We ran PBEsol on a nanosheet of SnO (tin oxide) and found that its valence band maximum below the vacuum level is 5.50 eV. We ran PBE on intermetallic EuGa$_4$ (#139) ((001) plane strained biaxially by +3%) and found that its magnetic moment is 1.37 Bohr magnetons per atom. In experiments on unstrained EuGa4 (I4/mmm), the saturation moment per atom is 1.38 μB (single crystal, in a saturating field, saturation magnetization). We ran SCAN on RbPbI$_2$Br (#47) and found that its electron effective mass m* is 0.24 m0. We ran PBEsol on Ge$_3$As$_4$ (#220) ((001) plane strained biaxially by +0.8%) (remark: without LO-TO splitting) and found that its highest optical phonon frequency at Γ is 263 cm^-1.